Calculated properties

Formula  Space group  System  Method  Remark  Result  measured
Ga₂Co₃V₃  Pn-3m, #224  -  PBEsol+DMFT at 600 K with a fixed double counting, paramagnetic  -  band gap of the paramagnetic state from DMFT 0.0 eV; ratio of the DMFT effective mass to the band mass 1.72; Sommerfeld coefficient γ per formula unit from DMFT 46.9 mJ/(mol K²); maximum instantaneous local moment along a single axis (DMFT) 1.93 μ_B; largest long-lived local moment of the paramagnet along a single axis from dynamical mean-field theory 0.39 μ_B  -
rock-salt GaN  Fm-3m  -  DFT (r2SCAN)  -  ΔE_f -0.18 eV/atom  GaN (P63mc): formation enthalpy = -160 kJ/mol (298 K, thermochemical tables)
CdSe  Fm-3m  -  DFT (r2SCAN)  -  ΔE_f -0.66 eV/atom  CdSe (P63mc): formation enthalpy = -136 kJ/mol
AlFeZr  Amm2, #38  -  DFT (r2SCAN)  the magnetic order is undecided  maximum local magnetic moment 2.52 μ_B; saturation magnetic polarisation J_s 0.12 T; absolute spin polarisation at the Fermi level 21 %; energy gain of the FM state over the most stable alternative spin configuration -13 meV per magnetic atom  -
(101)-oriented CdBaS₂ surface  Pnma, #62  -  r2SCAN+rVV10  -  γ_surf 0.62 J/m^2  -
Mn6Co6Ga3Ge  R3m  (01-12) surface  DFT (r2SCAN)  -  γ_surf 2.14 J/m^2  -
ordered Hg₀.₇₅Zn₀.₂₅Te  I-42m, #121  -  r2SCANh  -  ΔE_f -0.33 eV/atom  -
TiCuF₆  P-1, #2  -  r2SCAN+U+rVV10  -  ΔE_f -2.95 eV/atom  -
MgBeTe2  Pna21  -  DFT (r2SCAN)  -  modulus of rigidity (G) 23 GPa; elastic modulus (E) 58 GPa  -
Rh₂Y₃Si₃  Cmcm, #63  -  DFT (r2SCAN)  -  ρ 6.05 g/cm3; signed distance to the hull of all other phases (positive above) 2 meV per atom; atomization energy per atom 5.71 eV/atom; density of states at the Fermi level 0.47 per eV per atom  -
Fe₄YGe₂  P4₂/mnm, #136  -  DFT (r2SCAN)  -  net magnetization 1.41 μB per atom  -
Sc₄Sr₃O₉  R3, #146  -  DFT (r2SCAN)  -  ΔE_f -3.52 eV/atom  -
Ti₆N₅  C2/m, #12  -  DFT (r2SCAN)  -  V/N 10.3 Å3/atom  -
GaFe₄Mn  P-3m1, #164  -  DFT (r2SCAN)  -  calculated energy band gap 0.00 eV  -
delta-Mn₂GeO₄  -  -  r2SCAN+U  -  bulk modulus B 183 GPa  Mn2GeO4 (olivine, Pnma): bulk modulus = 123 GPa (powder, 300 K, high-pressure synchrotron x-ray diffraction)
VMg₂O₄  I4₁/amd, #141  -  DFT (r2SCAN)  -  calculated energy band gap 0.22 eV  -